Simulation summary

cubic zinc sulphide by HSE06@PBE => calculated energy gap 3.31 eV; vs expt.: band gap 3.6 eV (β, 0 K)
CuGaBr4 (P2/m) by HSE06 => calculated energy gap 1.56 eV
ordered LiCl<sub>0.5</sub>I<sub>0.5</sub>(11-20) (R-3m), film 4.0 angstroms in thickness by HSE06 => calculated energy gap 5.36 eV
TiTaSi<sub>2</sub> (R-3m) by optB86b-vdW => calculated energy gap 0.00 eV
ordered In<sub>0.5</sub>Al<sub>0.5</sub>N (Pmc2<sub>1</sub>) by PBE0@PBE => calculated energy gap 2.99 eV; vs expt.: In0.5Al0.5N (alloy, wurtzite, P63mc): optical gap 2.56 eV (film, sputtered on sapphire, degenerate n-type 10^20-10^21 cm-3, Burstein-Moss shifted)
α-GeSe (Pnma) by HSE06@PBE => calculated energy gap 1.14 eV; vs expt.: band gap 1.1 eV (orthorhombic distorted rocksalt)
Sn<sub>3</sub>PtSe<sub>8</sub> (C2/m) by rev-vdW-DF2 => calculated energy gap 0.36 eV
Cd<sub>3</sub>Mg<sub>5</sub>S<sub>5</sub>Se<sub>3</sub> (Cm) by HSE06@PBE => calculated energy gap 2.73 eV
CdI2-type hafnium disulphide, nanosheet, 3-layer stack by HSE06@PBE => calculated energy gap 2.13 eV; vs expt.: bulk HfS2 (P-3m1): band gap 2.0 eV (indirect)
NaNCO (Cm) by GW (G0W0@PBE) => calculated energy gap 7.61 eV
InGaSSe (R3m), nanosheet, 2-layer stack by PBE0@PBE => calculated energy gap 2.58 eV
AsNbO<sub>4</sub> (Pna2<sub>1</sub>) by HSE06@PBE => calculated energy gap 4.46 eV
ordered Sn<sub>0.5</sub>Si<sub>0.25</sub>Ge<sub>0.25</sub>(110) (Imm2), H-terminated 12.4 Å slab by HSE06 => calculated energy gap 1.14 eV
boron nitride (P-6m2), nanosheet, 2-layer stack by r2SCAN+rVV10 => calculated energy gap 5.04 eV; vs expt.: BN (P-6m2): optical gap 5.83 eV (film, 1 layer, UV-vis absorption)
ordered Ge<sub>0.8</sub>Si<sub>0.2</sub>(100) (C2/m), H-terminated 17.2 Å slab by HSE06@PBE => calculated energy gap 1.28 eV; vs expt.: bulk Ge0.8Si0.2 (diamond, random alloy, Fd-3m): band gap 0.85 eV (300 K)
alpha-Si3N4 (P31c) by B3LYP => calculated energy gap 6.74 eV; vs expt.: optical gap 5.6 eV (powder, diffuse reflectance edge)
FePt<sub>2</sub>Ni(110) (P4/mmm), film 7.7 angstroms in thickness by PBE => calculated energy gap 0.00 eV
copper germanium selenide (Cc) by PBE => calculated energy gap 0.00 eV; vs expt.: band gap 0.81 eV (300 K, optical absorption edge)
SrAg<sub>2</sub>As<sub>2</sub>(100) (P4/nmm), film 4.4 angstroms in thickness by revPBE+D3(BJ) => calculated energy gap 0.00 eV
delta-gallium(II) selenide (P6<sub>3</sub>mc) by rev-vdW-DF2 => calculated energy gap 0.67 eV; vs expt.: GaSe (P63mc): band gap 3.0 eV (film, 2 layers, 77 K, scanning tunnelling spectroscopy)
TiMo<sub>3</sub>Te<sub>8</sub> (Pm), nanosheet, 2-layer stack by PBE+D3(BJ) => calculated energy gap 0.00 eV
Nb<sub>3</sub>VN<sub>4</sub>(11-20) (P-6m2), film 5.8 angstroms in thickness by PBEsol => calculated energy gap 0.00 eV
ordered Sc<sub>0.8</sub>Al<sub>0.2</sub>N(100) (C2/m), film 4.5 angstroms in thickness by r²SCAN => calculated energy gap 0.00 eV
GaAlAsSb(010) (Cm), film 4.2 angstroms in thickness by HSE06@PBE => calculated energy gap 2.25 eV